Task: estimate the HSE result for zinc-blende GaSb in F-43m (+2.4% biaxial strain in the (111) plane).
Answer: calculated Eg 0.4 eV
Experiment gives unstrained GaSb (zincblende, F-43m) a band gap of 0.7 eV (300 K).